We ran DFT-PBEsol on Bi-IV in Cmce, orthorhombic and found that its longest Bi bond length in the first coordination shell is 3.705 Å.
We ran DFT-r2SCAN on NaCuMnO2 in Pnma and found that its maximum site-projected spin moment is 3.940 μ_B.
We ran PBE+U on KBaVO3 in Cmce, orthorhombic and found that its length of lattice vector a is 5.943 Å, its unit-cell edge length b is 11.72 Å and its unit-cell edge length c is 13.05 Å.
We ran DFT-PBEsol on Sc3InBN5 in I4mm, tetragonal and found that its ΔE_f is -0.9 eV atom⁻¹.
We ran r²SCAN0 on GeTiO4 in F-43m, cubic and found that its calculated direct gap E_g,dir is 7.402 eV.
We ran DFT-PBE on SrHfS3 in P4mm, tetragonal and found that its calculated direct gap E_g,dir is 1.335 eV.
We ran DFT-r2SCAN on AlGaO3 in Cm, monoclinic and found that its calculated energy gap is 4.1 eV. In experiments on AlGaO3 (alloy, R-3c), the band gap is 6.45 eV (film, XPS energy-loss onset).
We ran GW (G0W0@PBE) on HfPtS4 in P2/m, monoclinic (-1.6% uniaxial strain along [001]) (remark: doubtful: the step to a band edge, which was taken from another method's bands, may not hold here) and found that its calculated direct gap E_g,dir is 1.577 eV.
We ran DFT-PBEsol on o-HfO2 in Pca21, orthorhombic (+2.4% uniaxial strain along [100]) and found that its longest O bond length in the first coordination shell is 2.278 Å and its average lateral strain is -0.568 %.
When CaTiO3 in P4mm, tetragonal is calculated with DFT-PBE, the minimum optical phonon frequency ω_min at the Γ point (imaginary modes negative) is 139.4 1/cm, the relative permittivity ε_r (electronic contribution, averaged over directions) is 4.814, the polarization-averaged long-wavelength refractive index is 2.194 and the double refraction (n_e − n_o) is -0.162. As measured, CaTiO3 (Pnma) has an electronic permittivity of 6 (300 K). As measured, CaTiO3 (perovskite, Pnma) has a refractive index of 2.34 (mean index) and a size of the birefringence of 0.017 (at 589 nm).
We ran SevenNet-0 (machine-learned potential) on Ge2NbZrO6 in P4/mmm, tetragonal and found that its minimum optical phonon frequency ω_min at the Γ point (imaginary modes negative) is -340.6 1/cm.
When WRuCuAl in Pmmm (at 7.5 GPa) is calculated with DFT-r2SCAN, the length of lattice vector a is 2.945 Å, the unit-cell edge length b is 4.273 Å, the unit-cell edge length c is 4.300 Å, the calculated density is 11.52 g/cm³, the average distance from each atom to its closest neighbor is 2.595 Å and the shortest bond length from Al to its first coordination sphere is 2.595 Å.